Computed values

2H-NbSe2, ε_biax = +1.5% in the (0001) plane
functional: r2SCAN+D3(BJ)
volume: 22.8 Å³ per atom
experiment: unstrained NbSe2 (P63/mmc): volume 21.44 Å³/atom (diffraction)

MoTa5N6 [P-62m]
functional: PET-OMat-S (machine-learned potential)
remark: without LO-TO splitting
top optical phonon: 606 cm⁻¹

CdCu2SiS2Te2 [C2], +1% [001] uniaxial strain
functional: DFT-HSE06
volume: 23.6 Å³ per atom

RbLiCl2 [P4/nmm], +2.4% uniaxial strain along [001]
functional: DFT-PBEsol
remark: without LO-TO splitting
top optical phonon: 382 cm⁻¹

Ga3ZnSc3Ge2 [P-62m]
functional: rSCAN
density of states within about 0.2 eV of the Fermi level: 0.403 states/eV per atom

L21 InAg2La
functional: LDA (VWN)
density of states within about 0.4 eV of the Fermi level: 0.470 states/eV per atom

GaAl2Ag3Au3Y3 [Imm2], +1.2% [001] uniaxial strain
functional: DFT-PBEsol
volume: 19.1 Å³ per atom

Mo2WSSe5 [Cm]
functional: BEEF-vdW
energy of formation: -0.64 eV per atom